DFT results

| crystal | symmetry | case | functional | remark | result | lab value |
|---|---|---|---|---|---|---|
| Au5Ca8Pd | I-4 | neutral N_i defect, 28-atom cell | DFT (r2SCAN) | - | largest shift of a host atom 1.177 Å | - |
| Ca2HgI4 | R-3m | - | hybrid DFT (HSE06) | - | electron effective mass 0.76 m_e | - |
| stannous oxide | - | N_O defect in a sheet, 12.5% N | DFT (r2SCAN) | - | work function 5.18 eV | - |
| Ga4Mn | R-3m | - | vdW-DF-C09 | - | density of states within about 0.4 eV of the Fermi level 0.413 states/eV per atom; largest spin moment on one atom 1.012 μB | Ga4Mn (Im-3m): ordered moment 0.8 μB (for Mn, at 1.5 K, by neutron powder diffraction, on a polycrystal) |
| AgPd4Sn | - | (100)-oriented film, about 8 Å thick (on the ordered crystal's own axes), with Ni for the outermost Pd | DFT (r2SCAN) | - | density of states within about 0.2 eV of the Fermi level 0.654 states/eV per atom; spin polarisation near the Fermi level -40.02 %; largest spin moment on one atom 0.694 μB | - |
| sudovikovite (platinum diselenide) | - | - | r2SCAN+D3(BJ)-ATM | - | density of states within about 0.4 eV of the Fermi level 0.176 states/eV per atom | - |
| Cl5Fr2OTa | I4mm | Te_Cl defect (site 2 of 2), 1 in 20 | DFT (LDA) | - | net spin moment of the cell 1.002 μB; largest spin moment on one atom 0.416 μB | - |
| AuFePd3 | C2/c | - | EAM (force field) | - | shear modulus (Hill average) 48.53 GPa; Young's modulus (Hill average) 134.0 GPa; Poisson's ratio (Hill average) 0.381; longitudinal speed of sound in a polycrystal 4.393 km/s; transverse speed of sound in a polycrystal 1.927 km/s; elastic Debye temperature 265.4 K | - |
| Cd2SSe3Zn2 | Amm2 | neutral V_Zn defect (next to 4 Se), 32-atom cell, from the pure elements | r2SCAN+rVV10 | doubtful: it includes the strain energy of another functional's geometry | formation energy 3.76 eV | - |
| Cu2HgSiSe4 | Pmn21 | Mo substituting for Cu, 1 in 8 | hybrid DFT (HSE06) | doubtful: it includes the strain energy of another functional's geometry | substitution energy 3.66 eV | - |
| Cd2SeTe | P-4m2 | neutral Te_i defect, 32-atom cell | HSE06@PBE | - | calculated widest gap near the Fermi level 1.055 eV; calculated gap between filled and empty levels 1.055 eV | - |
| C15 TiCo2 | Fd-3m | As substituting for Ti, 1 in 8 | hybrid DFT (HSE06) | - | substitution energy -11.56 eV | - |
| (0 1 0)-oriented BiGaIn2S6 surface | P21/m | 3.8 Å film | HISS+SOC | - | ionization potential 7.47 eV | - |
| 2H-niobium ditelluride | - | ultrathin sheet, 2 layers | rVV10 | - | cleavage energy 0.56 J/m2 | - |
| (1 0 0)-oriented AgCu2PSe4 surface | I-42m | 8.6 Å film | N12-SX | - | ionization potential 5.64 eV | - |
| HfZrTiS6 | - | sheet | r2SCAN+rVV10 | - | calculated widest gap near the Fermi level 0.918 eV; calculated gap between filled and empty levels 0.918 eV | - |
| FrRb2TaTe4 | I-42m | neutral V_Rb defect, 32-atom cell, from the pure elements | DFT-PBEsol | - | formation energy 2.80 eV | - |
| CaInLaSn | F-43m | neutral Sn_i defect, 32-atom cell | AM05 | - | density of states within about 0.4 eV of the Fermi level 0.661 states/eV per atom | - |
| BaNiGa3 | I4mm | (100) surface, 8.8 Å film | GAM | - | work function 3.25 eV | - |
| CdHgS3Zn | Pmm2 | Ga_Zn defect (site 2 of 2), 1 in 4 | hybrid DFT (HSE06) | doubtful: it includes the strain energy of another functional's geometry | substitution energy 1.19 eV | - |
| (1 0 1)-oriented NNbZr surface | P4/nmm | 9.1 Å film | DFT-PBEsol | - | work function 3.91 eV | - |
| (1 0 0)-oriented Ta2Ti2Zn surface | Fmmm | 6.9 Å film | DFT (LDA) | - | density of states within about 0.2 eV of the Fermi level 1.425 states/eV per atom | - |
| Ca2Cu4Ga2La | C2/m | neutral V_Ga defect, 27-atom cell | vdW-DF | - | density of states within about 0.4 eV of the Fermi level 0.611 states/eV per atom | - |
| wurtz-kesterite Ag2S4SiZn | - | Cd_Ag defect (site 1 of 2), 1 in 8 | DFT (r2SCAN) | - | lattice constant a 6.427 Å; lattice constant b 6.489 Å; lattice constant c 10.29 Å; mean distance from the doped site to its 4 nearest neighbours 2.706 Å; change in volume per atom 1.152 % | - |